Q: What does PET-MAD-S 1.6 (machine-learned potential) give for δ-niobium nitride?
A: The volume is 11 Å³ per atom.
Experiment gives it a volume of 10.57 Å³/atom (diffraction).